Computed values

| Compound | Space group | System | Functional | Remark | Result | lab value |
|---|---|---|---|---|---|---|
| Ce2O8PTa | Cm | - | SevenNet-l3i5 (machine-learned potential) | - | formation energy -2.76 eV per atom | - |
| tantalum niobium vanadium oxide TaNbV2O8 | P-1 | ferromagnetic (001) sheets with alternating magnetization | DFT (PBE) | - | density 6.208 g/cm³; mean distance to the nearest neighbour 1.996 Å | - |
| niobium titanium germanide NbTiGe2 | Cmmm | - | r2SCAN+rVV10 | - | density of states within about 0.2 eV of the Fermi level 0.463 states/eV per atom; mean Fermi velocity 4.471 10⁵ m/s | - |
| platinum sulfide PtS2 | P-3m1 | biaxially strained by -1% in the (0001) plane | PBE+D3(BJ) | - | strain normal to the (0001) plane 1.610 % | - |
| PbS4Si | P-4m2 | - | PBE+D3(BJ) | - | density 4.301 g/cm³; mean distance to the nearest neighbour 2.344 Å; lattice constant a 3.587 Å; lattice constant c 10.91 Å; mean distance from the Pb site to its 4 nearest neighbours 2.479 Å | - |
| SSe3Zn4 | Pm | - | PBE0@PBE | - | calculated band gap 3.30 eV | - |
| lead zirconium nitride PbZrN2 | P3m1 | - | r2SCAN+rVV10 | - | volume 19.9 Å³ per atom | - |
| cesium rhodium copper carbide Cs4RhCuC4 | P-3m1 | biaxially strained by +3% in the (11-20) plane | DFT (PBEsol) | - | strain normal to the (11-20) plane -2.140 % | - |
| sodium vanadium sulfide NaVS2 | P-3m1 | - | hybrid DFT (HSE06) | - | net magnetic moment 0.50 μB per atom | - |
| AlAs6In6P | Cm | +2% equibiaxial strain in (010), other strain components zero | DFT (r2SCAN) | - | mean distance to the nearest neighbour 2.608 Å; shortest distance from As to its first shell of neighbours 2.508 Å; longest distance from As to its first shell of neighbours 2.697 Å | - |
| lead tin sulfide PbSn4S5 | I4/mmm | - | PET-MAD-S 1.6 (machine-learned potential) | - | formation energy -0.48 eV per atom | - |
| tantalum oxide Ta2O5 | Cmmm | -0.8% [100] uniaxial strain | PET-MAD-S 1.6+D3(BJ) (machine-learned potential) | - | volume 13.7 Å³ per atom | unstrained Ta2O5 (Pmmm): volume 12.73 Å³/atom (diffraction) |
| barium strontium zirconium oxide BaSrZr2O6 | P4/mmm | biaxially strained by -2% in the (001) plane | PET-OMAD-S (machine-learned potential) | - | volume 13.9 Å³ per atom | - |
| tantalum phosphide TaP | P-6m2 | - | DFT (r2SCAN) | - | density of states within about 0.2 eV of the Fermi level 0.147 states/eV per atom | - |
| HfCo2Cu | P3m1 | - | DFT (PBE) | doubtful: it includes the strain energy of another functional's geometry | formation energy 0.32 eV per atom | - |
| molybdenum sulfide MoS2 | - | 2D sheet | PBE0@PBE | - | ionization potential 6.44 eV | - |